Computed values

| formula | space group | case | expt. | theory | remark | result |
|---|---|---|---|---|---|---|
| Sr5Cu2O8 | I4/mmm | neutral Sr vacancy (site 1 of 2), 45-atom cell | - | HSE06 hybrid DFT | - | calculated widest gap near the Fermi level 1.721 eV; calculated gap between filled and empty levels 0.072 eV; net spin moment of the cell 2 μB; largest spin moment on one atom 0.137 μB |
| orthorhombic Zn$_2$NBr | Pna2$_1$, no. 33 | P dopant on a N site (P$_{\mathrm{N}}$), 1 out of 8 | undoped Zn2NBr (Pna21): band gap = 3.28 eV | DD-RSH-CAM | - | calculated widest gap near the Fermi level 3.411 eV; calculated gap between filled and empty levels 3.411 eV |
| M'-gadolinium tantalate | - | Te dopant on a Ta site (Te$_{\mathrm{Ta}}$), 1 out of 4 | - | HSE06 hybrid DFT | - | calculated widest gap near the Fermi level 2.194 eV; calculated gap between filled and empty levels 1.324 eV; net spin moment of the cell 27 μB; largest spin moment on one atom 6.842 μB |
| tetragonal BaAg$_2$SiSe$_4$ | I$\bar{4}$2m, no. 121 | - | band gap = 1.83 eV (tetragonal) | HSE06 hybrid DFT | - | calculated widest gap near the Fermi level 1.283 eV; calculated gap between filled and empty levels 1.283 eV |
| In2Ga2P3As | Cm | - | - | vdW-DF | - | calculated widest gap near the Fermi level 0.569 eV; calculated gap between filled and empty levels 0.569 eV |
| rhombohedral ordered Na$_{0.5}$Li$_{0.5}$SnBr$_3$ | R3, no. 146 | Al dopant on a Sn site (Al$_{\mathrm{Sn}}$) (site 1 of 2), 1 out of 6 | - | DFT-LDA | doubtful | calculated widest gap near the Fermi level 1.179 eV |
| cubic Ag$_4$TeO$_4$S | P2$_1$3, no. 198 | - | - | HSE06 hybrid DFT | - | calculated widest gap near the Fermi level 1.624 eV; calculated gap between filled and empty levels 1.624 eV |
| tetragonal TiS$_2$ (titanium disulfide) | I4$_1$/amd, no. 141 | - | TiS2 (C6 (CdI2 type), P-3m1): optical gap = 0.7 eV (298 K, near-stoichiometric, slightly Ti-rich) | HSE06 hybrid DFT | - | calculated widest gap near the Fermi level 0.215 eV; calculated gap between filled and empty levels 0.215 eV |
| BaCuSbSe3 | P-1 | - | - | HSE06 hybrid DFT | - | calculated widest gap near the Fermi level 1.286 eV; calculated gap between filled and empty levels 1.286 eV |
| alpha-quartz SiO2 | P3121 | - | band gap = 9.0 eV (quartz, approximate) | r2SCANh | - | calculated widest gap near the Fermi level 7.395 eV; calculated gap between filled and empty levels 7.395 eV |
| rhombohedral Na$_2$LiScCl$_6$ | R3, no. 146 | - | - | HLE16 | - | calculated widest gap near the Fermi level 3.841 eV; calculated gap between filled and empty levels 3.841 eV |
| orthorhombic calcium titanate | Pnma, no. 62 | Ce dopant on a Ca site (Ce$_{\mathrm{Ca}}$), 1 out of 8 | undoped CaTiO3 (Pnma): band gap = 3.49 eV | HSE06 hybrid DFT | doubtful: the moment doesn't fit the electron count, so bands are partly filled on this k-mesh | calculated widest gap near the Fermi level 2.620 eV; calculated gap between filled and empty levels 0.000 eV; net spin moment of the cell 1.25 μB; largest spin moment on one atom 0.934 μB |
| monoclinic CsAuTe$_2$Se | C2/c, no. 15 | Hg dopant on an Au site (Hg$_{\mathrm{Au}}$), 1 out of 6 | - | HSE06 hybrid DFT | - | calculated widest gap near the Fermi level 1.043 eV; calculated gap between filled and empty levels 0.000 eV |
| rhombohedral TlTaF$_6$ | R$\bar{3}$, no. 148 | Zn dopant on a Tl site (Zn$_{\mathrm{Tl}}$), 1 out of 4 | - | HSE06 hybrid DFT | - | calculated widest gap near the Fermi level 3.117 eV; calculated gap between filled and empty levels 1.742 eV; net spin moment of the cell 1 μB; largest spin moment on one atom 0.428 μB |
| CaHSBr | P63mc | - | - | B3LYP | - | calculated widest gap near the Fermi level 5.553 eV; calculated gap between filled and empty levels 5.553 eV |
| hexagonal ZnTe (zinc telluride) | P6$_4$22, no. 181 | Si dopant on a Zn site (Si$_{\mathrm{Zn}}$), 8.33% Si doping | undoped ZnTe (sphalerite, F-43m): band gap = 2.25 eV (at Γ) | B3PW91 | - | calculated widest gap near the Fermi level 1.267 eV; calculated gap between filled and empty levels 1.267 eV |